| Crystal | Space group | Theory | Atomic volume [Å^3/atom] | experiment |
|---|---|---|---|---|
| Cu2Al intermetallic | P-3m1 | DFT-r2SCAN | 12.3 | - |
| potassium rhodium phosphide KRh2P2 | I4/mmm | SevenNet-0 (machine-learned potential) | 20.8 | volume = 19.59 Å³/atom (diffraction) |
| In2AlTeSe2 | Cm | r2SCAN+D3(BJ) | 30.0 | - |
| V4Fe4Ir5 intermetallic | I4/m | SevenNet-l3i5 (machine-learned potential) | 13.0 | - |
| Ru4Co3Ir5 intermetallic | C2 | DFT-PBEsol | 12.9 | - |
| Ti2CSn | C2/m | HSE12s | 14.8 | - |
| Ge6TeS5 | Cm | rev-vdW-DF2 | 22.8 | - |
| HfGeS | P4/nmm | DFT-PBEsol | 16.9 | volume = 17.25 Å³/atom (diffraction) |
| Cd4S3Te | Cm | Stillinger-Weber (force field) | 26.9 | - |
| Ca3Cu7Mg2 | R-3m | N12 | 17.7 | - |
| Ta4Mo3 | P6/mmm | r2SCAN+SOC | 17.4 | - |
| Sr2Pd2Ga intermetallic | Immm | DFT-r2SCAN | 24.3 | - |
| lead dioxide (PbO2) | C2/m | r2SCAN+rVV10 | 14.1 | PbO2 (P42/mnm): volume = 13.88 Å³/atom (diffraction) |
| zirconium oxide Zr3O | R-3c | DFT-r2SCAN | 18.0 | volume = 17.83 Å³/atom (diffraction) |
| Cd4Zn4Te3S5 | Cm | Stillinger-Weber (force field) | 25.5 | - |
| Nb2Au intermetallic | P4/nmm | DFT-HSE06 | 17.6 | - |